Simulation summary

formula, symmetry, case, expt., method, remark, result
layered hexagonal (held flat) AlN with Sc on 25% of the cation sites, -, "clamped to the wurtzite phase's (0001) plane at +2% biaxial strain, one quasi-random Al36Sc12N48 cell", -, r²SCAN+rVV10, not checked against measurements, lattice parameter a 3.285 Å; unit-cell edge c 4.375 Å
polar orthorhombic (Pca21) Hf0.5Zr0.5O2 with Ce on 6.25% of the cation sites, -, "(001) film at -3% biaxial strain, one quasi-random Hf15Zr15Ce2O64 cell", -, r²SCAN+rVV10, not checked against measurements, lattice parameter a 5.112 Å; lattice constant b 4.915 Å; unit-cell edge c 5.201 Å
"layered hexagonal phase of Al0.67Sc0.33N with a boron cation fraction of 8.33%, constrained to stay flat", -, "on a wurtzite-phase (0001) template at -3% epitaxial strain, single quasirandom Al28Sc16B4N48 supercell", -, r²SCAN+rVV10, not checked against measurements, lattice parameter a 3.148 Å; unit-cell edge c 4.873 Å
InPdLi2, F-43m, -, -, DFT (r2SCAN), -, lattice parameter a 6.357 Å
"TiO2 (anatase, 8 f.u. cell, 1 Te in place of Ti)", -, "stress-free, space group Cm, the ideal anatase cell's axes a ≤ b", -, r²SCAN+rVV10, not checked against measurements, lattice parameter a 3.813 Å; lattice parameter b 3.834 Å; cell parameter along the c axis 9.768 Å; cell volume divided by the number of formula units 35.67 Å3; greatest deviation of any interaxial angle from 90° 2.4 °
Pca21-phase ZrO2 doped with 12.5% Y and 6.25% Si (cation-site basis) and containing 3.12% compensating O vacancies (O-site basis), -, "zero pressure, one Zr26Y4Si2O62 SQS", -, DFT (r2SCAN), not checked against measurements, lattice parameter a 5.269 Å; lattice constant b 5.106 Å; unit-cell edge c 5.129 Å
"Ga0.75Sc0.25N:O in the held-flat layered hexagonal structure, O on 12.5% of anion sites, compensating cation vacancies on 4.17% of cation sites", -, "zero pressure, one Ga34Sc12N42O6 SQS", -, DFT (PBEsol), not checked against measurements, lattice parameter a 3.431 Å; unit-cell edge c 4.519 Å
"wurtzite GaN with Sc on 25% of the cation sites, with the dopants filling adjacent basal planes in turn", -, "stress-free, Ga36Sc12N48 cell", -, hybrid DFT (HSE06), -, lattice parameter a 3.259 Å; unit-cell edge c 5.267 Å
"cation–anion codoped Pca2₁ HfO2 (Nb on 3.12% of cation sites, N on 1.56% of anion sites)", -, "zero pressure, one Hf31NbO63N SQS", -, DFT (PBEsol), not checked against measurements, lattice parameter a 5.228 Å; lattice constant b 5.013 Å; unit-cell edge c 5.041 Å
Ge-doped wurtzite AlN with Ge on 6.25% of cation sites and charge-compensating vacancies on 2.08% of cation sites, -, "zero pressure, one Al44Ge3N48 SQS", -, r²SCAN+rVV10, not checked against measurements, lattice parameter a 3.109 Å; unit-cell edge c 4.980 Å
zinc-blende-type AlN alloyed with Yb at a cation fraction of 4.17%, -, "zero pressure, one Al46Yb2N48 SQS", -, r²SCAN+rVV10, not checked against measurements, lattice parameter a 4.398 Å
rock salt GaN with Y on 4.17% of the cation sites, -, "stress-free, one quasi-random Ga46Y2N48 cell", -, DFT (PBEsol), not checked against measurements, lattice parameter a 4.255 Å
"(Sr, Sn)-codoped w-AlN with Sr on 4.17% and Sn on 4.17% of cation sites", -, "zero pressure, one Al44Sr2Sn2N48 SQS", -, DFT (PBEsol), not checked against measurements, lattice parameter a 3.163 Å; unit-cell edge c 5.054 Å
"TiO2:Mg (rutile, 1 Mg_Ti + 1 V_O in 16 f.u.)", -, "lowest-energy configuration in the search, zero-stress geometry, symmetry Cm, a ≤ b along the parent rutile axes", -, r²SCAN+rVV10, not checked against measurements, lattice parameter a 4.592 Å; lattice parameter b 4.592 Å; cell parameter along the c axis 2.962 Å; cell volume divided by the number of formula units 31.22 Å3; greatest deviation of any interaxial angle from 90° 0.8 °
zinc blende Al0.83Sc0.17N with Ga on 33.3% of the cation sites, -, "stress-free, one quasi-random Al24Ga16Sc8N48 cell", -, r²SCAN+rVV10, -, lattice parameter a 4.489 Å
LaPt2B2C, I4/mmm, -, a = 3.868 Å, DFT (r2SCAN), -, lattice parameter a 3.883 Å; unit-cell edge length c 10.755 Å